| Compound | Space group | System | Theory | Remark | Volume [A^3/atom] | observed |
|---|---|---|---|---|---|---|
| La4NiPt3Sn2 | Cm | +1% biaxial strain in the (010) plane | SevenNet-l3i5 (machine-learned potential) | doubtful: it relaxed to a cell whose proportions differ from the given one's by over 8% | 24.9 | - |
| Ag3CuS2 | I41/a | - | r2SCAN | - | 19.2 | Ag3CuS2 (I41/amd): volume = 18.41 Å³/atom (diffraction) |
| Te | P3<sub>1</sub>21 | - | PET-MAD-S 1.6+D3(BJ) (machine-learned potential) | - | 34.9 | volume = 34.00 Å³/atom (diffraction) |
| UNa<sub>2</sub>F<sub>8</sub> | I4/mmm | +2.4% (001) biaxial strain | r²SCAN+D3(BJ)+SOC | - | 14.6 | - |
| rock-salt GaN | Fm-3m | -1.5% (110) biaxial strain | GFN1-xTB (tight binding) | - | 10.8 | unstrained GaN (P63mc): volume = 11.52 Å³/atom (diffraction) |
| Ni<sub>6</sub>Sc<sub>2</sub>B | Fm-3m | under uniaxial strain of +1.6% in the [110] direction | HSE06 | - | 11.8 | - |
| Mo<sub>13</sub>Cu<sub>3</sub> | Amm2 | - | PET-OMAD-S (machine-learned potential) | - | 14.7 | - |
| Au4AlGa | Pmc21 | - | PBEsol | - | 16.5 | - |
| V2Nb2Ge3 | R-3m | - | r2SCAN | doubtful: the run may have ended in a false, metastable or unconverged electronic or spin state | 16.5 | - |
| Zn<sub>4</sub>Rh<sub>8</sub>CdMgGe<sub>2</sub> | I4/mmm | - | HSE06 | - | 13.9 | - |
| ordered Sc<sub>0.5</sub>Al<sub>0.5</sub>N | R-3m | - | TPSS | - | 9.9 | - |
| BiPd<sub>6</sub>Zr | P4/mmm | - | PET-MAD-S 1.6 (machine-learned potential) | - | 16.8 | - |
| Ag<sub>3</sub>Ni<sub>2</sub>Y<sub>3</sub> | P-62m | -1% (0001) biaxial strain | PET-OMAD-S (machine-learned potential) | - | 19.5 | - |
| Ti4Se3Te5 | Cm | - | rev-vdW-DF2 | - | 25.0 | - |
| AlLaSiO<sub>5</sub> | C2/c | - | PBEsol | - | 11.4 | - |
| SnSi<sub>3</sub>CGe<sub>3</sub> | P3m1 | - | GFN1-xTB (tight binding) | - | 20.8 | - |